Calculated properties

Compound	Space group	System	Functional	Mean atomic volume [Å3/atom]	lab value
In2O2Te	I4/mmm, No. 139	-	MACE-MPA-0 (machine-learned potential)	18	-
ordered AlP0.125As0.875	Pm, No. 6	-	PET-OMAD-S (machine-learned potential)	23	-
TiBaO3	Amm2, No. 38	-	PET-OMAD-S (machine-learned potential)	13	volume 12.85 Å³/atom (diffraction)
HgCs2Se	Pm-3m, No. 221	-	PBE	46	-
TiSiO4	P2, No. 3	+3.6% (001) biaxial strain	MACE-MPA-0 (machine-learned potential)	17	-
PbBaTeSe	R3m, No. 160	-0.5% axial strain in the [0001] direction	PBE	37	-
PbBiBa2O6	C2/m, No. 12	-	PBEsol	16	-
Pd2LaGe2	I4/mmm, No. 139	-	PBE	20	-
InScLa2O6	Fm-3m, No. 225	-	MACE-MPA-0 (machine-learned potential)	14	-
ScY2LaO6	R3, No. 146	+1% axial strain in the [11-20] direction	PBE	15	-
Sn2GeSiO8	P2/m	-	rigid-ion Morse (force field)	10	-
InGaN2	P-4m2	+3% uniaxial strain along [110]	GFN1-xTB (tight binding)	15	-